First-principles data

When orthorhombic chromium boride (Cr3B4) (#71) is calculated with HSE06 hybrid DFT, the energy of formation is -0.03 eV/atom. Experiment gives it a formation enthalpy of -281.2 kJ/mol (orthorhombic, 298 K). When Cd3ZnS4 (P-43m) is calculated with DFT (PBEsol), the mean electron mass is 0.13 m_e. We ran WC on tetragonal calcium cobalt nickel germanide (CaCoNiGe2) (#131) and found that its net moment is 0.14 μB/atom. We ran rev-vdW-DF2 on rhombohedral ordered Si3.5Ge0.5C3 (#160) (at a pressure of 2 GPa) and found that its volume is 11.7 Å³/atom. We ran r2SCAN meta-GGA on tetragonal calcium vanadium oxide (Ca4V3O10) (#139) and found that its density is 4.090 g/cm³, its mean distance to the nearest neighbour is 2.026 Å, its lattice constant a is 3.772 Å, its lattice constant c is 27.01 Å and its mean distance from the Ca site to its first shell of neighbours is 2.629 Å. When monoclinic NaSbSe2 (#15) is calculated with r2SCAN meta-GGA (remark: doubtful: the result may owe much to the strain of another method's geometry), the calculated band gap is 0.20 eV. When NaSbSe2 (Fm-3m) is measured, the band gap is 1.3 eV (298 K, approximate). When Cr3Mo3Sn2 (R-3) (on the lattice of V3Mo3Sn2) is calculated with HSE06 hybrid DFT, the density of states within about 0.4 eV of the Fermi level is 0.571 states/eV per atom. When monoclinic hafnium titanium palladium phosphide (Hf2TiPd4P4) (#6) is calculated with r2SCAN meta-GGA, the calculated band gap is 0.00 eV. We ran DFT (PBEsol) on L12 Pt3Y (#221) and found that its volume is 16.7 Å³/atom. Measurements on it find a volume of 16.84 Å³/atom (diffraction). When Ti2Co3Ge (P63/mmc) is calculated with DFT (PBEsol) (remark: without LO-TO splitting), the top optical phonon is 396 cm-1. We ran DFT-LDA on rhombohedral BiAg6SbO8 (#146) (fixed Ag6BiAsO8 cell) and found that its density of states within about 0.4 eV of the Fermi level is 0.353 states/eV per atom. When trigonal Ti2Sn3SSe9 (#156) is calculated with rev-vdW-DF2, the volume is 24.2 Å³/atom. We ran TASK on cassiterite (SnO2) (+0.8% uniaxial strain parallel to [110]) and found that its calculated smallest direct gap is 2.709 eV. Experiment gives unstrained SnO2 (P42/mnm) a band gap of 3.59 eV. We ran DFT (PBEsol) on orthorhombic copper gallium germanide (Cu8GaGe2) (#71) and found that its volume is 12.7 Å³/atom. When orthorhombic Nb-Pt compound NbPt (#62) (fixed NbCo cell) is calculated with r2SCAN meta-GGA, the density of states within about 0.4 eV of the Fermi level is 0.615 states/eV per atom, the shear modulus (Hill average) is 126.0 GPa, the Young's modulus (Hill average) is 348.0 GPa, the Poisson's ratio (Hill average) is 0.381, the longitudinal speed of sound in a polycrystal is 6.160 km/s and the transverse speed of sound in a polycrystal is 2.705 km/s. When monoclinic lead titanium oxide (Pb2Ti3O8) (#12) is calculated with mBJ, the hole mass (harmonic mean over directions) is 0.720 m_e. When rhombohedral tin sulfide (SnS2) (#166) (at a pressure of 2 GPa) is calculated with HSE06+D3(BJ), the calculated band gap is 2.07 eV. Measurements on SnS2 (hexagonal, P-3m1) at ambient pressure find a band gap of 2.22 eV (300 K). We ran DFT (PBEsol) on monoclinic ruthenium molybdenum silicide (RuMo2Si2) (#12) and found that its volume is 14.0 Å³/atom. When CoCu (P-3m1) (at 5 GPa) is calculated with DFT (PBEsol), the lattice constant a is 2.458 Å, the lattice constant c is 12.14 Å, the density is 9.607 g/cm³, the mean distance to the nearest neighbour is 2.433 Å, the shortest distance from Co to its first shell of neighbours is 2.408 Å and the longest distance from Co to its first shell of neighbours is 2.499 Å. When trigonal beryllium mercury zinc sulfide (Be3Hg2Zn3S8) (#156) is calculated with PET-OMat-S (machine-learned potential), the shear modulus (Hill average) is 33.18 GPa, the Young's modulus (Hill average) is 85.77 GPa, the elastic constant C11 is 102.9 GPa, the elastic constant C12 is 46.35 GPa, the elastic constant C13 is 43.08 GPa and the elastic constant C33 is 159.1 GPa. We ran r2SCAN+rVV10 on monoclinic Sn2TiS4Se2 (#12) and found that its calculated band gap is 0.26 eV. When monoclinic hafnium tantalum platinum sulfide (HfTa2Pt2S10) (#12) (at a pressure of 4.5 GPa) is calculated with DFT-LDA, the volume is 17.3 Å³/atom. When orthorhombic sodium magnesium indium selenide (NaMg2InSe4) (#39) is calculated with PET-MAD-S 1.6+D3(BJ) (machine-learned potential), the bulk modulus is 40 GPa. When monoclinic zirconium platinum sulfide (ZrPtS4) (#10) (uniaxial ε_[001] = +1%, ε_⊥ = 0) is calculated with rSCAN (remark: doubtful), the hole mass (harmonic mean over directions) is 0.675 m_e.